Computed values

- TaVN2 (P4/mmm): LDA (remark: doubtful) density of states within about 0.2 eV of the Fermi level 0.714 states/eV per atom
- trigonal Mg2CdZnO4 (P3m1), +1% biaxial strain in the (11-20) plane: PET-OMat-S (machine-learned potential) volume 14 Å³ per atom
- tetragonal BaTiO3 (I4/m), +2% biaxial strain in the (001) plane: HSE06 calculated smallest direct gap 3.935 eV [observed: unstrained BaTiO3 (tetragonal, P4mm): smallest direct gap 3.13 eV (single crystal, 298 K, from k^2 extrapolation, optical absorption edge)]
- hexagonal ReSTe (P6_3mc): LDA density of states within about 0.2 eV of the Fermi level 0.768 states/eV per atom
- cubic Co3Fe (Pm-3m): PBE (remark: without LO-TO splitting) highest zone-center phonon frequency 291 cm⁻¹
- rhombohedral AlGaZnO4 (R3m), -1.5% uniaxial strain along [11-20]: PBE mean electron effective mass 0.26 electron masses
- rock-salt AgCl (Fm-3m): PBEsol Poisson's ratio (Hill average) 0.434, longitudinal speed of sound in a polycrystal 3.367 km/s, transverse speed of sound in a polycrystal 1.150 km/s, elastic Debye temperature 142.9 K [observed: Poisson's ratio 0.41 (cerargyrite), longitudinal speed of sound 3.114 km/s (rock salt, 295 K, Hill average of single-crystal elastic constants, ultrasonic pulse), transverse speed of sound 1.206 km/s (rock salt, 300 K, Hill average of single-crystal constants, ultrasonic pulse), Debye temperature 183 K (298 K, calorimetric, fitted to room-temperature data)]
- ZnMnTe2 (P-3m1): PBEsol (remark: not the ground state) volume 23 Å³ per atom
- Sb2Ga2PAs3 (Pm): PET-OMat-S (machine-learned potential) formation energy -0.1 eV per atom
- orthorhombic InGaAlP3 (Imm2), +1% biaxial strain in the (001) plane: PBEsol longest distance from Ga to its first shell of neighbours 2.392 Å, strain normal to the (001) plane -1.033 %
- Rb4SnS4 (P-43m): r2SCAN calculated band gap 2.6 eV
- full-Heusler Ru2TiSn, on the lattice of Ru2FeSn: PBEsol bulk modulus 269 GPa
- wurtzite InSb: MACE-MPA-0+D3(BJ) (machine-learned potential) volume 35 Å³ per atom [observed: InSb (F-43m): volume 33.98 Å³/atom (diffraction)]
- hexagonal GeSiC2 (P-6m2): LDA formation energy 0.6 eV per atom
- defect pyrochlore AgTaO3, -2.4% biaxial strain in the (110) plane: MACE-MPA-0 (machine-learned potential) energy relative to the unstrained cell 12.38 meV/atom, mean in-plane stress, positive in tension -5.647 GPa
- Fe3Rh3AsP2 (Pm), +2.25% uniaxial strain along [010]: MACE-MPA-0 (machine-learned potential) volume 13 Å³ per atom
- rhombohedral CdZnSn2O6 (R3), +3% biaxial strain in the (10-10) plane, other dimensions held: PBEsol energy relative to the unstrained cell 18.90 meV/atom, mean in-plane stress, positive in tension 7.860 GPa
- La2Sn (P63/mmc): r2SCAN volume 32 Å³ per atom
- monoclinic CSi9 (Cm), -3.6% uniaxial strain along [001]: r2SCAN lattice constant a 12.19 Å, lattice constant b 3.711 Å, lattice constant c 8.743 Å, density 2.528 g/cm³, mean distance to the nearest neighbour 2.158 Å, shortest distance from Si to its first shell of neighbours 1.894 Å
- trigonal VS2 (P-3m1): LDA volume 15 Å³ per atom
- orthorhombic MgTiGeO5 (Amm2): SevenNet-l3i5 (machine-learned potential) (remark: without LO-TO splitting) highest zone-center phonon frequency 763 cm⁻¹
- hexagonal BN, +3% uniaxial strain along [1-100]: mBJ calculated smallest direct gap 5.219 eV [observed: BN (hexagonal (layered), P63/mmc): smallest direct gap 6.42 eV (film, 300 K, photocurrent excitation spectroscopy)]
- rhombohedral Sn3Si5 (R3m), +1% biaxial strain in the (0001) plane: PET-OMat-S (machine-learned potential) volume 26 Å³ per atom
- Ti2Nb3CrN6 (P3m1), +1% uniaxial strain along [11-20]: PBEsol lattice constant a 3.022 Å, lattice constant c 14.77 Å, density 7.213 g/cm³, mean distance to the nearest neighbour 2.116 Å, shortest distance from Cr to its first shell of neighbours 2.056 Å, longest distance from Cr to its first shell of neighbours 2.072 Å
- hexagonal FeBC (P6_3mc), +1% biaxial strain in the (11-20) plane, other dimensions held: PBE density of states within about 0.2 eV of the Fermi level 0.398 states/eV per atom, spin polarisation near the Fermi level -27.66 %, largest spin moment on one atom 2.582 μB, energy relative to the unstrained cell 2.054 meV/atom, mean in-plane stress, positive in tension 4.527 GPa
- trigonal ScGe2SbSe5 (P3m1): LDA formation energy -0.7 eV per atom
- monoclinic Mo2Re2ZnAl (Cm): PET-OMAD-S (machine-learned potential) (remark: without LO-TO splitting) highest zone-center phonon frequency 350 cm⁻¹
- monoclinic In4Ga2P5As (Pm), -1% biaxial strain in the (100) plane: PBE volume 25 Å³ per atom
- GaTe, atomically thin sheet: PET-OMat-S+D3(BJ) (machine-learned potential) (remark: without LO-TO splitting) highest zone-center phonon frequency 282 cm⁻¹
- cubic K3InCl6 (Fm-3m), at 3 GPa: HSE06@PBE calculated band gap 5.5 eV
- CsCrS2 (R-3m): PW91+U net magnetic moment 0.8 μB per atom
- tetragonal Hg3SSe2 (I-4m2), on the lattice of Cd3SSe2: PBE0 (remark: doubtful: the run may have ended in a false, metastable or unconverged electronic or spin state) calculated smallest direct gap 0.289 eV